When Y₄PbGe₇ (Cm, monoclinic) is calculated with MACE-MPA-0 (machine-learned potential), the vt (polycrystal) is 2.147 km s⁻¹ and the θD from the mean sound velocity is 250.9 K. When Ba₆SrCa₂Zn₃ (Cmm2, orthorhombic) (+3% biaxial strain in the (001) plane, other dimensions held) is calculated with GGA-PBEsol, the calculated E_gap is 0.0 eV. We ran r2SCAN+SOC on LaAg₂SnGe (I4mm, tetragonal) and found that its formation enthalpy is -0.5 eV atom⁻¹. We ran r2SCAN+D3(BJ) on beta-vanadium pentoxide (-1.2% biaxial strain in the (001) plane) and found that its cell volume per atom is 11 Å³/atom. In experiments on unstrained V2O5 (Pmmn), the volume is 12.80 Å³/atom (292 K, diffraction).